DFT results

VO$_2$H$_2$ (P$\bar{3}$m1); HSE06+D3; computed band gap: 2.73 eV
ReCs$_2$Br$_6$ (Fm$\bar{3}$m); PBE; computed band gap: 1.16 eV
tetragonal VLaO$_4$ (I4$_1$/amd); PBE; computed band gap: 3.05 eV; vs experimental value: VLaO4 (monoclinic monazite, P21/c): band gap 3.5 eV (powder)
CmPt (Pm$\bar{3}$m); r2SCAN; computed band gap: 0.00 eV
SrBaS$_4$ (P4/nbm); HSE06; computed band gap: 2.39 eV
RuAsS (Fdd2); r2SCAN; computed band gap: 0.65 eV; vs experimental value: RuAsS (arsenopyrite type, P21/c): optical gap 1.2 eV (298 K, approximate, diffuse reflectance)
natisite-type TiLi$_2$SiO$_5$; HSE06; computed band gap: 5.31 eV
AlCuLi$_2$P$_2$ (P$\bar{4}$m2); HSE06; computed band gap: 1.46 eV
CuDyAs$_2$ (P4/nmm); PBE (remark: 4f levels left out); computed band gap: 0.00 eV
Cs2K2BeP2 (R-3m); HSE06; computed band gap: 1.98 eV
Si$_6$HBr (R3m); optB86b-vdW; computed band gap: 1.01 eV
elpasolite ScNaRb$_2$F$_6$; r2SCAN0; computed band gap: 10.76 eV
La2NiO4 (P4/nmm); r2SCAN+U; computed band gap: 2.32 eV; vs experimental value: La2NiO4 (phase not stated): optical gap 4.0 eV (charge-transfer gap, approximate)
CuCoSe2Br4 (Fdd2); r2SCAN+rVV10; computed band gap: 0.31 eV
IrBa$_2$H$_5$ (Cc); DD-r2SCANH with spin-orbit coupling; computed band gap: 1.26 eV
apatite-type V$_3$Pb$_5$O$_{12}$Cl; HSE06; computed band gap: 3.79 eV; vs experimental value: band gap 2.99 eV (powder, diffuse reflectance)
CsBiHgTe3 (Cmcm); r2SCAN+rVV10; computed band gap: 0.77 eV
perovskite HfSrS$_3$ (Pnma); HSE06; computed band gap: 2.32 eV
IrNiTi$_2$ (I4/mmm); r2SCAN; computed band gap: 0.00 eV
Al$_2$Cs$_3$H$_5$ (Cmmm); HSE06; computed band gap: 0.87 eV
AlMgLaTe$_4$ (I222); r2SCAN; computed band gap: 1.66 eV
BC2N (R3m); HSE06; computed band gap: 5.01 eV; vs experimental value: BC2N (phase not stated): band gap 2.1 eV (indirect, high-resolution EELS)
NaAl(CO$_3$)(OH)$_2$ (Imma); HSE06; computed band gap: 7.06 eV
Zn(NO3)2·2H2O (P21/c); r2SCAN+rVV10; computed band gap: 3.86 eV